Calculations on PbAu2 [Fd-3m, cubic] (-0.8% biaxial strain in the (001) plane) with PBEsol (remark: doubtful: the k-mesh, or the interpolation on it, may be too coarse; without LO-TO splitting) yield a highest Γ-point phonon frequency of 190 cm-1.
Calculations on ZrMgY2O6 [P21/c, monoclinic] (on the lattice of Y2CdZrO6) with HSE06@PBE yield a theoretical lowest direct bandgap of 5.409 eV.
With MACE-MPA-0 (machine-learned potential), we obtain for half-Heusler BiNiLu a shear modulus (VRH average) of 49.24 GPa, a VRH Young's modulus of 126.0 GPa, a stiffness matrix element C11 of 168.3 GPa, a stiffness matrix element C12 of 58.48 GPa, a stiffness matrix element C44 of 45.77 GPa and a Poisson's ratio νH in the Hill approximation of 0.279.
Measurements on NaCl (Fm-3m) find a band gap of 8.97 eV. With GW (G0W0 from PBE), we obtain for NaCl a theoretical lowest direct bandgap of 8.035 eV.
In the lab, BaO (phase not stated) shows an electron mass of 0.86 m_e (500 to 700 K, polaron, Hall mobility). Calculations on rock-salt BaO [Fm-3m] with LDA yield an electron effective mass of 0.51 m0.
With PBE, we obtain for Ba2TiSnO6 [Fm-3m] a minimum optical phonon frequency ω_min at the Γ point (imaginary modes negative) of 118.7 cm-1.
With MACE-MPA-0 (machine-learned potential), we obtain for NbTi2CN2 [P-3m1, trigonal] (-3% biaxial strain in the (0001) plane) a V/N of 9.8 A^3/atom.
As measured, Cu (Fm-3m) has a volume of 11.58 Å³/atom (diffraction). Calculations on Cu [Fm-3m] with LDA yield a V/N of 10.9 A^3/atom.
Calculations on VPrP [Pnma, orthorhombic] with PBE yield a lattice parameter a of 7.119 angstrom, a length of lattice vector b of 3.796 angstrom and a unit-cell parameter c of 8.764 angstrom.
Calculations on ordered CdSe0.2Te0.8 [I4/mmm, tetragonal] (at 4 GPa) with PBEsol yield a V/N of 24.7 A^3/atom.
Calculations on W2CdZnO6 [R32, rhombohedral] (-3% biaxial strain in the (0001) plane) with PBEsol yield a V/N of 11.1 A^3/atom.
With rVV10, we obtain for ordered PtS1.5Se0.5 [P3m1, trigonal] (on the lattice of Zr2S3Se) an average nearest-neighbor distance ⟨dNN⟩ of 2.482 angstrom and an average of the 6 shortest interatomic distances from the Pt site of 2.488 angstrom.
Calculations on VTaSe5 [I4mm, tetragonal] (at 1.5 GPa) with PW91 yield a total magnetic moment per atom of 0.11 μ_B/atom.
With PBEsol, we obtain for a two-dimensional structure of SnGeSeTe (remark: doubtful) an EA of 3.55 eV.
Calculations on Cd3Pd [Pm-3m, cubic] (-3% uniaxial strain along [001]) with PET-OMAD-S (machine-learned potential) yield an E(ε) − E(0) of 1.121 meV atom⁻¹ and a stress along the uniaxial loading direction (positive for tension) of -0.679 GPa.
In experiments on MnO2 (P42/mnm), the ordered moment is 2.34 μB (for Mn). Calculations on beta-MnO2 with r²SCAN yield a maximum local spin moment of 2.680 Bohr magnetons.
With r2SCAN+rVV10, we obtain for VMoSe2Te2 [P3m1] (remark: doubtful: it includes the strain energy of another functional's geometry) a formation energy from the elements of -0.56 eV/atom.
With LDA, we obtain for AlGaCu2Te4 [I-4, tetragonal] a V/N of 26.7 A^3/atom.
In experiments on unstrained ZnSe (zincblende, F-43m), the band gap is 2.7 eV (298 K). Calculations on ZnSe (+3.6% biaxial strain in the (001) plane, other dimensions held) with GW (G0W0 from PBEsol) yield a theoretical band gap Eg of 1.86 eV.
Experimentally, FeNi (P4/mmm) has a volume of 11.49 Å³/atom (diffraction). With LDA, we obtain for FeNi [Pm-3m, cubic] a V/N of 10.7 A^3/atom.
With r²SCAN, we obtain for Al2B2N3Sb [Amm2, orthorhombic] an average DOS within approximately ±0.2 eV of the Fermi level of 0.170 states/eV per atom.
With MEAM (force field), we obtain for hcp Ni [P63/mmc, hexagonal] (+1.6% uniaxial strain along [1-100], other dimensions held) (remark: without LO-TO splitting) a highest Γ-point phonon frequency of 303 cm-1.
With PET-OMAD-S (machine-learned potential), we obtain for MgZnO2 [Pmmn] a V/N of 9.5 A^3/atom.
With WC, we obtain for SrAgSF [P4/nmm] a theoretical lowest direct bandgap of 1.202 eV.